With PET-OMat-S (machine-learned potential), we obtain for B1 zinc(II) oxide a shear modulus (Hill average) of 56.61 GPa, a Young's modulus (Hill average) of 151.9 GPa, an elastic constant C11 of 250.6 GPa, an elastic constant C12 of 122.1 GPa, an elastic constant C13 of 107.5 GPa and an elastic constant C33 of 265.9 GPa. In the lab, ZnO (P63mc) shows a Young's modulus of 123.5 GPa (polycrystal, 298 K). In the lab, ZnO (zincite, P63mc) shows a shear modulus of 46.8 GPa (298 K, isotropic average).
Calculations on tetragonal Mo2WReO12 [I4mm] (uniaxially strained by +2.4% along [001], zero transverse strain) with SCAN (remark: doubtful) yield a density of states within about 0.4 eV of the Fermi level of 0.141 states/eV per atom.
With LDA+U, we obtain for cubic perovskite RbMgF3 [Pm-3m] (remark: without LO-TO splitting) a highest zone-center phonon frequency of 455 cm⁻¹.
With MACE-MPA-0 (machine-learned potential), we obtain for cubic Sb2Sn2O7 [Fd-3m] a bulk modulus of 149 GPa.
With rSCAN, we obtain for monoclinic NiTi3Si4 [Pm] (remark: doubtful: it includes the strain energy of another functional's geometry) a formation energy of -0.54 eV per atom.
With PBEsol, we obtain for tetragonal Al2TiLuO6 [P4/mmm] (P = 6 GPa) a lattice constant a of 3.609 Å, a lattice constant c of 7.187 Å, a density of 6.614 g/cm³, a mean distance to the nearest neighbour of 1.943 Å and a mean distance from the Ti site to its 12 nearest neighbours of 2.535 Å.
With GFN1-xTB (tight binding), we obtain for trigonal ordered Ga0.75Al0.25As [P3m1] a volume of 23.4 Å³ per atom.
Calculations on CaLaAg4Ge4 [C2/m] with PET-OMAD-S (machine-learned potential) yield a shear modulus (Hill average) of 34.90 GPa and a Young's modulus (Hill average) of 91.26 GPa.
Calculations on aurivilliusite (Hg2OI) (under uniaxial strain of +1.6% in the [100] direction) with PBE+D3(BJ) yield an energy relative to the unstrained cell of 1.159 meV/atom and a uniaxial stress, positive in tension of 0.932 GPa.
With SevenNet-l3i5 (machine-learned potential), we obtain for tetragonal sodium octafluoroprotactinate [I4/mmm] a volume of 14.0 Å³ per atom. As measured, Na3PaF8 (I4/mmm) has a volume of 13.79 Å³/atom (diffraction).
Calculations on CaSrNF [R3m] (+1% biaxial strain in the (0001) plane, other dimensions held) with PBEsol yield a mean distance to the nearest neighbour of 2.514 Å, a shortest distance from F to its first shell of neighbours of 2.665 Å and a longest distance from F to its first shell of neighbours of 2.706 Å.
Calculations on orthorhombic Ni9MnFe2 [Cmmm] with LDA yield a net magnetic moment of 1.17 μB per atom.